We ran HSE06 on TcP4 in P-1 and found that its calculated E_g (direct) is 1.05 eV.
We ran HSE06 on tetragonal sodium thiophosphate in P-42₁c, no. 114 and found that its calculated E_g (direct) is 3.32 eV. When Na3PS4 (P-421c) is measured, the band gap is 4.05 eV (powder, UV-vis diffuse reflectance).
We ran HSE06 on hexagonal AlAsCl₇Li in P6₃mc, no. 186 and found that its calculated E_g (direct) is 4.73 eV.
We ran HSE06 on monoclinic O₁₁Sb₂Te₂ in C2/c, no. 15 and found that its calculated E_g (direct) is 2.51 eV.
When monoclinic Mg₃O₄Ti in P2/c, no. 13 is calculated with r2SCAN, the calculated E_g (direct) is 0.72 eV.
We ran HSE06 on RbSnBr3 in Pnma and found that its calculated E_g (direct) is 1.56 eV.
When CsCuZnSe2 in I-4m2 is calculated with HSE06, the calculated E_g (direct) is 2.04 eV and the crystal density is 5.45 g/cm^3.
We ran PBE on BaSnTeO6 in P312 and found that its calculated E_g (direct) is 2.73 eV.
We ran PBE on spinel nickel germanate and found that its calculated E_g (direct) is 1.23 eV.
We ran r2SCAN+rVV10 on monoclinic C₄CuN₃ in C2/m, no. 12 and found that its calculated E_g (direct) is 1.84 eV.
We ran r2SCAN on triclinic As₆Ga₂Os in P-1, no. 2 and found that its calculated E_g (direct) is 0.71 eV.
We ran HSE06 on CsAuS2 in P4/mbm and found that its calculated E_g (direct) is 2.53 eV, its crystal density is 5.45 g/cm^3 and its formation energy with respect to competing phases is 56 meV atom⁻¹.
We ran HSE06+D3 on rhombohedral BiCs₂LaSe₄ in R-3m, no. 166 and found that its calculated E_g (direct) is 2.05 eV, its crystal density is 5.81 g/cm^3 and its formation energy with respect to competing phases is 5 meV atom⁻¹.
When orthorhombic K₂NiO₃ in Cmcm, no. 63 is calculated with r2SCAN+U, the calculated E_g (direct) is 1.95 eV.
When rhombohedral F₃Pb in R-3, no. 148 is calculated with r2SCAN+rVV10, the calculated E_g (direct) is 4.03 eV.
When LuIrF6 in R-3 is calculated with PBE, the calculated E_g (direct) is 2.18 eV.
When HgPSe3 in P-31m is calculated with r2SCAN+rVV10, the calculated E_g (direct) is 1.08 eV.
We ran HSE06 on YHf2NbO8 in C2 and found that its calculated E_g (direct) is 5.30 eV.
When tetragonal Cl₄KLi₂Rb in I-4, no. 82 is calculated with r2SCAN+rVV10, the calculated E_g (direct) is 5.58 eV.
We ran HSE06 on monoclinic Au₂O₂Pb in C2/c, no. 15 and found that its calculated E_g (direct) is 1.71 eV.
When monoclinic BH₂NaO₁₂S₃ in C2, no. 5 is calculated with HSE06, the calculated E_g (direct) is 8.21 eV.
When chalcopyrite-type CuN₂P is calculated with HSEsol, the calculated E_g (direct) is 3.65 eV and the crystal density is 5.42 g/cm^3.
We ran HSE06 on half-Heusler AsLiMg and found that its calculated E_g (direct) is 2.49 eV.
We ran HSE06 on WOsSi in F-43m and found that its calculated E_g (direct) is 1.18 eV.